Calculated properties

[HSE] ZnHfTa2O8 [P-421m]: E_form = -2.87 eV atom⁻¹
[r²SCAN] ditantalum nitride(10-10) [P-31m]: E_surf = 3.00 J/m2
[r²SCAN+rVV10] Hf2S [P63/mmc]: E_form = -1.20 eV atom⁻¹
[r²SCAN+U] perovskite CdVO3 [Pnma]: elastic shear modulus = 93 GPa, E-modulus = 242 GPa
[r²SCAN] Y2RhIrW2O12 [Pc]: elastic shear modulus = 83 GPa, E-modulus = 216 GPa
[r²SCAN] Co18Pt6Cu3Si [P-3m1] (remark: the magnetic order is undecided): largest local moment = 2.06 Bohr magnetons, net magnetization = 1.25 T, magnitude of the spin polarisation of the Fermi-level density of states = 45 %, energy change from FM to the most stable non-FM ordering = 1 meV per magnetic atom
[r²SCAN+U] nickel tantalate [P4_2/mnm]: E_form = -2.79 eV atom⁻¹
[DFT-LDA] TlScHf2N2 [P63/mmc], (20-21) surface: E_surf = 1.81 J/m2
[r²SCAN+D4] SbSiTe3 [R-3]: net magnetic moment μ = 0.00 Bohr magnetons per atom
[r²SCAN+U] PtTi5O12(110) [P2/c], on: cation: energy of adsorption of H2O at a metal or metalloid ion site = -2.03 eV, energy of adsorption of NH3 at a metal or metalloid ion site = -2.70 eV, ΔΔE_ads(H2O − NH3) at a metal/metalloid ion site = 0.67 eV
[HSE] Cs3Ga13As10 [R-3]: calculated minimum direct band gap = 0.76 eV
[r²SCAN] La5Th3Ge6 [R3]: net magnetic moment μ = 0.00 Bohr magnetons per atom
[r²SCAN] Ti4WGe3 [I4/mcm]: net magnetic moment μ = 0.00 Bohr magnetons per atom
[r²SCAN+rVV10] RbCu2NbSe2S2 [P-4]: E_form = -0.89 eV atom⁻¹
[HSE] Ge4Si4B9As8N9 [P3m1]: calculated VBM–CBM gap = 2.03 eV
[r²SCAN0] neodymium oxychloride [P4/nmm]: cell volume per atom = 18.5 Å3/atom [measured: volume 18.25 Å³/atom (diffraction)]
[r²SCAN] Cd2Ti4N3 [P-3m1]: elastic shear modulus = 80 GPa, E-modulus = 204 GPa
[r²SCAN] NiSn4Te2(0001) [P-3m1], no spin: E_surf = 0.07 J/m2
[r²SCAN] La3Ge5 [P-62m]: average energy of a set of vacancies = 0.83 eV
[r²SCAN] Ca3Co2PdN2 [P-4m2]: density = 4.65 g/cc, decomposition energy ΔEd (compound minus competing phases) = 29 meV/atom, E_coh per atom = 4.36 eV atom⁻¹, density of states at the Fermi level = 0.09 per eV per atom
[r²SCAN] orthorhombic dicalcium silicide [Pnma]: bulk modulus B = 39 GPa
[DD-RSH-CAM with spin-orbit coupling] niobium pentoxide [Pmmn]: calculated VBM–CBM gap = 4.74 eV [measured: Nb2O5 (phase not stated): band gap 3.4 eV (n-type)]
[r²SCAN, for its lowest face] CaAuC4 [Pmma]: specific surface energy = 0.21 J/m2, WF = 3.06 eV
[r²SCAN] IrPd7Sb8 [P-3m1]: cell volume per atom = 20.5 Å3/atom
[r²SCAN+rVV10] ordered Sn0.125Ge0.5Si0.375 [P-43m]: net magnetic moment μ = 0.00 Bohr magnetons per atom
[r²SCAN+rVV10] Cs4(NH2)2S [P4/mbm]: density = 3.28 g/cc, E_coh per atom = 2.82 eV atom⁻¹
[HSE] LiCuMgSiSe4 [I-4]: calculated VBM–CBM gap = 2.69 eV
[HSE] Ni5O6 [C2/m]: calculated minimum direct band gap = 2.20 eV, density = 6.15 g/cc, decomposition energy ΔEd (compound minus competing phases) = 76 meV/atom
[r²SCAN+rVV10] BaLa9As8SeS [Pmmm]: bulk modulus B = 69 GPa
[r²SCAN] Zn2SiO4 [R-3]: elastic shear modulus = 36 GPa, E-modulus = 99 GPa
[HSE06, as a correction to r²SCAN+rVV10] LaTa3W2MoS12(010) [P2_1/m]: ionization energy of the lowest-energy surface (HSE06) = 3.06 eV, E_vac − EC (HSE06) = 1.72 eV
[r²SCAN] Zr9Pb2Sn2C6 [C2/m], (100) surface: E_surf = 0.36 J/m2